First-principles data

According to PW91, Al2Ta (Fm-3m) has a density of states within about 0.2 eV of the Fermi energy of 1.071 states/eV per atom and a ⟨v_F⟩ of 3.566 10⁵ m/s.

At the DFT (PBE) level, Cd6Ca2SiGe (P4mm) (-2.4% uniaxial strain along [001], other dimensions held) (remark: doubtful) shows a density of states within about 0.2 eV of the Fermi energy of 0.327 states/eV per atom.

Measurements on MoO3 (Pnma) find an optical gap of 3.05 eV. According to PBE+SOC, ReO3-type molybdic anhydride (Pm-3m) has a calculated band gap of 0.00 eV.

At the DFT-LDA level, ordered Si0.5Ge0.5 (I-4m2) shows a density of states within about 0.2 eV of the Fermi energy of 0.353 states/eV per atom and a ⟨v_F⟩ of 13.29 10⁵ m/s.

At the DFT (PBEsol) level, Rh4CuCoO8 (F-43m) (-1.5% uniaxial strain along [001]) shows a volumetric mass density of 7.317 g/cm³, a ⟨d_NN⟩ of 1.981 angstrom, a shortest Co–X distance (X in the first shell) of 1.938 angstrom, a largest Co–ligand distance in the first coordination shell of 1.938 angstrom and an average transverse strain of 0.610 %.

When SiC (P63mc) is measured, the density is 3210 kg/m³ (6H, 300 K) and a = 3.073, c = 15.118 Å (6H). At the DFT (PBE) level, 6H-carborundum (started as P63mc (form 2)) shows a volumetric mass density of 3.172 g/cm³, a ⟨d_NN⟩ of 1.895 angstrom, a cell length a of 3.095 angstrom, a c-axis lattice parameter of 15.19 angstrom and a smallest separation between any silicon atom and another atom of 1.894 angstrom.

At the MACE-MPA-0 (machine-learned potential) level, Co2GeSi (P21) shows a formation energy of -0.39 eV per atom.

At the PET-MAD-S 1.6 (machine-learned potential) level, Cs3La3Si2I4 (Cc) (+1% biaxial strain in the (001) plane) shows a volume per atom of 44.6 Å^3/atom.

According to PBE+D3(BJ), Li2NaKSe2 (P4mm) has a CBM effective mass of 0.27 m_e.

According to LAK, W3MoSe8 (P63/mmc) has a calculated band gap of 1.01 eV.

At the DFT-LDA level, ordered Sn0.25Si0.75 (P3m1) shows a minimum optical phonon frequency ω_min at the Γ point (imaginary modes negative) of 71.42 cm^-1.

According to PBE+U, Ni3MnLi4O8 (R-3m) has a cell length a of 5.831 angstrom and a c-axis lattice parameter of 14.34 angstrom.

According to PBEsol+D3, tritin tetranitride (I-43d) has a volume per atom of 14.3 Å^3/atom.

According to DFT (PBEsol), Al3Sc4N7 (R3m) has a relative energy vs. the R-3m ordering with 29% heteroatomic pairs of 0.068 meV/atom.

According to DFT-LDA, InScN2 (P3m1) (P3m1 order with 12% unlike pairs) has a relative energy vs. the P3m1 ordering with 25% heteroatomic pairs of -19.99 meV/atom.

At the r2SCAN meta-GGA level, In5Ga3P3Sb5 (Pm) (-1.2% biaxial strain in the (100) plane) shows a volume per atom of 28.7 Å^3/atom.

At the GW (G0W0 from PBEsol) level, ordered GeSe0.5Te0.5 (Pmn21) (+1.12% shear strain between [001] and [010]) shows a calculated band gap of 0.61 eV.

According to HSE06@PBE, ordered Ga0.5Al0.5N (Cm) has a calculated band gap of 4.24 eV.

According to DFT (PBEsol), a freestanding sheet of hafnium nitride iodide has a minimum optical phonon frequency ω_min at the Γ point (imaginary modes negative) of 61.95 cm^-1.

According to DFT (PBE), PdCoF4 (Cmmm) has a volume per atom of 13.2 Å^3/atom.

At the HSE06@PBE level, LiNaB2F8 (Amm2) (+0.5% biaxial strain in the (010) plane) shows a calculated smallest direct gap of 10.66 eV.

As measured, NiSi2 (Fm-3m) has a = 5.395 Å (fluorite) and a density of 4.859 g/cm³ (C1, X-ray). According to DFT (PBE), fluorite-type nickel disilicide has a cell length a of 5.443 angstrom, a volumetric mass density of 4.731 g/cm³, a ⟨d_NN⟩ of 2.357 angstrom and a smallest separation between any nickel atom and another atom of 2.357 angstrom.

At the GW (G0W0 from PBE) level, Sn2Pd2TiZr (P-4m2) (at 2 GPa) shows a calculated smallest direct gap of 0.598 eV.

At the DFT (PBEsol) level, ZrHfSr2O6 (I4/m) (+1.6% biaxial strain in the (001) plane) shows a calculated smallest direct gap of 3.834 eV.

At the MACE-MPA-0 (machine-learned potential) level, delta-titanium(III) nitride (remark: without LO-TO splitting) shows a maximum zone-center phonon frequency (no LO-TO splitting) of 448 cm^-1.

According to PET-OMat-S (machine-learned potential), TaSbS5 (I4mm) (remark: doubtful: it relaxed to a cell whose proportions differ from the given one's by over 8%) has a volume per atom of 40.9 Å^3/atom.

At the GLLB-SC level, BeS (P42/mnm) shows a CBM effective mass of 0.49 m_e.

According to DFT (PBEsol), Pr2O2S (P-3m1) has a density of states within about 0.2 eV of the Fermi energy of 2.509 states/eV per atom, a DOS spin polarization near E_F of 100 % and a maximum site-projected spin moment of 1.848 μB.

In the lab, Sn (diamond cubic (alpha-Sn), Fd-3m) shows a highest zone-centre phonon of 198 cm⁻¹ (film, 300 K, Raman spectroscopy). At the GFN1-xTB (tight binding) level, diamond cubic elemental tin (remark: without LO-TO splitting) shows a maximum zone-center phonon frequency (no LO-TO splitting) of 215 cm^-1.

As measured, CrTe (P63/mmc) has a volume of 21.31 Å³/atom (diffraction). At the r2SCAN meta-GGA level, NiAs-type chromium(II) telluride shows a volume per atom of 23.8 Å^3/atom.

At the PBE+D3(BJ) level, Mg2CaLi (P4/mmm) (+3.6% biaxial strain in the (001) plane) shows a volume per atom of 25.4 Å^3/atom.

At the vdW-DF-cx level, Ti6C5N (P-3m1) shows a calculated band gap of 0.00 eV.